HgO6Pb5 (C2/m, No. 12) by r²SCAN -> mean atomic volume 18 Å3/atom
B4Li4SSe6Te (P1, No. 1) by r²SCAN -> mean atomic volume 18 Å3/atom
BiP2Y3 (P-3m1, No. 164), at 2 GPa by SevenNet-0 (machine-learned potential) -> mean atomic volume 25 Å3/atom
Co2MgZr (Fm-3m, No. 225) by GGA-PBEsol -> mean atomic volume 14 Å3/atom
BiCu2 (P6_3/mmc, No. 194) by PET-OMAD-S (machine-learned potential) -> mean atomic volume 17 Å3/atom
In2Al5P6As (R3m) by PET-OMAD-S (machine-learned potential) -> mean atomic volume 22 Å3/atom
Ta7Ni (I4/mmm) by r²SCAN -> mean atomic volume 17 Å3/atom
BaO3Pd (P6_3mc, No. 186) by AM05 -> mean atomic volume 15 Å3/atom
Cu5Ir (R32, No. 155), -2.25% biaxial strain in the (10-10) plane by HSE12s -> mean atomic volume 12 Å3/atom
Mn4SSe2Te (I-42m, No. 121) by GGA-PBEsol (remark: not the ground state) -> mean atomic volume 25 Å3/atom
AgCa2CuLa2Pd2 (Cm, No. 8), at 1 GPa by GGA-PBEsol -> mean atomic volume 24 Å3/atom
Hg2PdZr (P4/mmm, No. 123) by LDA -> mean atomic volume 19 Å3/atom
AgMnTe2Tl (F222, No. 22), at 1 GPa by HSE06 -> mean atomic volume 29 Å3/atom
Ga3In5Se4Te4 (P3m1, No. 156), at 2 GPa by r2SCAN+D3(BJ) -> mean atomic volume 29 Å3/atom
Ag3La4Pd (Pmm2, No. 25), +0.75% biaxial strain in the (001) plane by r²SCAN -> mean atomic volume 28 Å3/atom
F6PtZn (P-31c, No. 163) by HISS -> mean atomic volume 13 Å3/atom [lab value: F6PtZn (R-3): volume = 12.37 Å³/atom (diffraction)]
O8Sr6Ta (Fm-3m, No. 225), -2% biaxial strain in the (001) plane by GGA-PBEsol -> mean atomic volume 17 Å3/atom
Al2BN2P (P3m1, No. 156) by MACE-MPA-0 (machine-learned potential) -> mean atomic volume 11 Å3/atom
kesterite CdCu2Se4Sn (I-4, No. 82) by PBEsol+D3(BJ) -> mean atomic volume 24 Å3/atom [lab value: CdCu2Se4Sn (I-42m): volume = 24.26 Å³/atom (diffraction)]
IrRuY (Imma, No. 74), -3.6% biaxial strain in the (001) plane by PET-MAD-S 1.6 (machine-learned potential) -> mean atomic volume 17 Å3/atom
SO2 (Cc) by rev-vdW-DF2 -> mean atomic volume 18 Å3/atom [lab value: SO2 (Aea2): volume = 18.45 Å³/atom (143 K, diffraction)]
ordered Ta0.5Nb0.5C (P-6m2, No. 187) by SCAN -> mean atomic volume 11 Å3/atom
body-centered cubic Ar, at 6 GPa by r2SCAN+D3(BJ) -> mean atomic volume 24 Å3/atom
Ba2TlSbO6 (P4/mmm), P4/mmm order with 67% unlike pairs by r²SCAN -> mean atomic volume 15 Å3/atom
CdMg4SeTe4 (Imm2, No. 44) by r²SCAN -> mean atomic volume 33 Å3/atom
PtSe3Sn (P1, No. 1), P1 order by rev-vdW-DF2 -> mean atomic volume 25 Å3/atom
BiGaHf2Pt2 (Cm, No. 8) by PET-OMat-S (machine-learned potential) -> mean atomic volume 21 Å3/atom
MgHgTe2 (Pmn21), +1.5% uniaxial strain along [010] by rSCAN -> mean atomic volume 35 Å3/atom
AgCa2S4Sc (P2/m, No. 10), -1.2% uniaxial strain along [100] by MACE-MPA-0 (machine-learned potential) -> mean atomic volume 21 Å3/atom
C4H4BI3N2 (P-1) by r2SCAN+D3(BJ) -> mean atomic volume 17 Å3/atom
HfZrMo4O16 (C2) by r²SCAN -> mean atomic volume 13 Å3/atom
AlIr2Nb (Fm-3m, No. 225) by HSE06 -> mean atomic volume 15 Å3/atom